Calculated properties

Lu<sub>3</sub>Pt<sub>2</sub>PdBi<sub>3</sub> (No. 44) by PET-OMat-S (machine-learned potential) => minimum optical phonon frequency ω<sub>min</sub> at the Γ point (imaginary modes negative) 65.31 cm^-1
MoReTe4, sheet by GGA-PBE => electron work function 4.36 eV
ZrMoN<sub>2</sub> (No. 187) by PW91 => N(E) within ~0.2 eV of E<sub>F</sub> 0.523 states/eV per atom, Fermi-surface average of v<sub>F</sub> 2.615 10⁵ m/s
calcium sulphate (CaSO<sub>4</sub>) (No. 31) by GGA-PBE => cell volume per atom 13.8 Å^3/atom; vs experiment: CaSO4 (Cmcm): volume 12.63 Å³/atom (diffraction)